1. B2 CaPd: r²SCAN intrinsic resistivity at 300 K 7 uOhm cm
2. LuNi2 Laves phase: r²SCAN intrinsic resistivity at 300 K 23 uOhm cm
3. delta-TiN: r²SCAN intrinsic resistivity at 300 K 17 uOhm cm; vs lab value: resistivity = 22 μΩ cm (298 K)
4. 3C-Ag: r²SCAN intrinsic resistivity at 300 K 2 uOhm cm; vs lab value: resistivity = 1.59 μΩ cm (bulk)
5. rock-salt HfC: GGA-PBEsol intrinsic resistivity at 300 K 13 uOhm cm; vs lab value: resistivity = 45 μΩ cm (rock salt)
6. L11 PtCu, +3% uniaxial strain along [0001]: GGA-PBEsol intrinsic resistivity at 300 K 3 uOhm cm
7. AlB2-type YB2 (P6/mmm): r²SCAN intrinsic resistivity at 300 K 15 uOhm cm; vs lab value: resistivity = 39 μΩ cm (300 K)
8. orthorhombic Zr3HfN4 (Cmmm), on the lattice of Zr3TiN4: GGA-PBEsol intrinsic resistivity at 300 K 11 uOhm cm